{"compound": "rhombohedral antimony", "system": "substitutional germanium dopant, 12.5% Ge-doped", "method": "vdW-DF-cx", "remark": "doubtful", "average DOS within approximately ±0.4 eV of the Fermi level [states/eV per atom]": 0.331}
{"compound": "cubic boron arsenide", "space_group": "No. 216", "system": "neutral boron vacancy, in the boron-rich limit, using a cell of 54 atoms", "method": "DFT-r2SCAN", "remark": "doubtful", "formation energy [eV]": 2.45}
{"compound": "ordered ZnS0.5Se0.5", "space_group": "No. 115", "method": "PBE+D3", "computed widest band gap in the vicinity of the Fermi level [eV]": 1.890, "computed HOMO-LUMO gap [eV]": 1.890}
{"compound": "CN3Ta2W2", "space_group": "No. 35", "system": "tungsten-site hafnium, 1/8 substitution", "method": "DFT (LDA)", "remark": "doubtful", "substitution energy [eV]": -2.86}
{"compound": "ZrO2", "system": "(101) film, about 15 Å thick", "method": "r2SCAN+D3(BJ)", "computed energy gap [eV]": 4.18}
{"compound": "ordered AgAl0.5Ga0.5AsI(100) surface", "space_group": "No. 5", "system": "t_film = 9.2 Å", "method": "DFT-PBEsol", "VBM depth below vacuum [eV]": 4.88}
{"compound": "CaF4Mg", "space_group": "No. 123", "system": "calcium-site scandium, 1/4 substitution", "method": "DFT-r2SCAN", "lattice parameter a [Å]": 3.625, "cell length c [Å]": 5.245, "mean distance between the dopant and its 8 nearest neighbours [Å]": 2.255, "ΔV_atom/V_atom [%]": -1.584}
{"compound": "FeMnO2(001) surface", "space_group": "No. 141", "system": "t_film = 4.5 Å", "method": "DFT-PBEsol", "electron work function [eV]": 3.63}
{"compound": "SSe5Sn3", "space_group": "No. 146", "system": "two-dimensional structure, layer count 2", "method": "HSE06@PBE", "computed energy gap [eV]": 1.42, "experiment": "bulk SSe5Sn3 (alloy, P-3m1): optical gap = 1.41 eV (300 K, piezoreflectance)"}
{"compound": "CNNbTa", "space_group": "No. 25", "system": "neutral tantalum vacancy (next to 4 C and 2 N), periodic cell with 32 atoms", "method": "DFT-r2SCAN", "average outward breathing displacement of the defect's nearest neighbours [Å]": 0.153, "largest displacement of a host atom [Å]": 0.176}
{"compound": "ordered NaAuTe0.5Se0.5", "space_group": "No. 38", "method": "DFT-PBE", "computed energy gap [eV]": 0.00}
{"compound": "Se4SnTa", "space_group": "No. 10", "method": "PBE+D3(BJ)", "lattice parameter a [Å]": 5.912, "b lattice parameter [Å]": 3.629, "cell length c [Å]": 6.773, "crystal density [g/cm^3]": 7.036, "nearest-neighbor distance averaged over all atoms [Å]": 2.621, "angle between the a and c axes of the conventional cell [deg]": 91.32}